Calculations on W2NiCoP4 [P-3m1, no. 164] (at a pressure of 4.5 GPa) with r²SCAN yield an a of 3.287 Å, a lattice constant c of 11.09 Å, a ρ_calc of 9.748 g/cc, a mean nearest-neighbor separation of 2.301 Å, a d_min(Co–first shell) of 2.232 Å and a longest Co bond length in the first coordination shell of 2.232 Å. Calculations on C16H12N8Se2 [P-1] (at 3 GPa) with mBJ yield an effective mass of electrons of 4.71 m0. Calculations on germanium disulfide [P4_2/nmc, no. 137] (at a pressure of 3 GPa) with PBEsol+D3(BJ) (remark: doubtful) yield a hole effective mass (harmonic mean over directions) of 1.044 m0. With N12-SX, we obtain for HgSnSeTe [P63mc] (at 1.5 GPa) a calculated VBM–CBM gap of 0.50 eV. Calculations on BeLi2Si [F-43m, no. 216] with GGA-PBEsol yield a frequency of the lowest Γ-point optical mode (negative values denote imaginary frequencies) of 342.4 cm-1. Calculations on PtCa2 [Fm-3m, no. 225] with GGA-PBEsol yield a calculated VBM–CBM gap of 0.00 eV. Calculations on titanium [Cccm, no. 66] with GGA-PBEsol yield a DOS near EF (about ±0.2 eV) of 1.952 states/eV per atom. Measurements on unstrained Ta2Co (I4/mcm) find a volume of 15.49 Å³/atom (diffraction). Calculations on Ta2Co [I4/mcm] (-0.8% uniaxial strain along [001]) with PET-OMAD-S (machine-learned potential) yield an average volume per atom of 15.0 Å^3/atom.